DFT results

Compound	Space group	Functional	Result	observed
TbMgSn	I4/mmm	r²SCAN	total DOS at the Fermi energy calculated with SOC 0.34 per eV per atom	-
LaHfNi$_4$Al$_2$	#187	r²SCAN	Hf quadrupolar coupling constant C$_Q$ (absolute value) 1000 MHz; highest Hf NQR frequency 214 MHz; Al-site V$_{zz}$ 4.01 ×10²¹ V/m²; Al-site field-gradient asymmetry parameter 0.00; Al quadrupolar coupling constant C$_Q$ (absolute value) 14.2 MHz; highest Al NQR frequency 4.27 MHz	-
C$_{10}$H$_{18}$P$_2$Sn	#15	r2SCAN+rVV10	calculated band-gap energy 2.60 eV	-
Ag$_2$GaCrO$_4$	#164	r2SCAN+U shifted to the HSE06 gap	n$_o$(589 nm) 2.50; index of refraction for c-polarized light (589 nm) 2.42	-
TlCuPuBr6	C2/c	r2SCAN+U+rVV10	magnetic moment per atom 0.00 Bohr magnetons per atom	-
kieserite (MgSO$_4$·H$_2$O)	-	r²SCAN	first-order pressure coefficient of the electronic gap 104 meV/GPa; calculated band gap volume deformation potential -5.52 eV; calculated V(∂E$_g$^dir/∂V) -5.52 eV; incompressibility K 53.1 GPa	bulk modulus 48.1 GPa (high-pressure XRD)
Y$_4$Mg	#139	r²SCAN	bare plasma frequency ω$_{pl}$ 2.70 eV; rms electron group velocity at E$_F$ 3.22 ×10⁵ m/s; ρλ 22.6 ×10⁻¹⁶ Ω m²; ħω_p,min 1.34 eV; maximum plasma frequency 3.17 eV; ρλ product along the best axis 16.7 ×10⁻¹⁶ Ω m²	-
Au$_2$AsP$_2$	#12	r²SCAN	elastic stiffness C46 2.9 GPa	-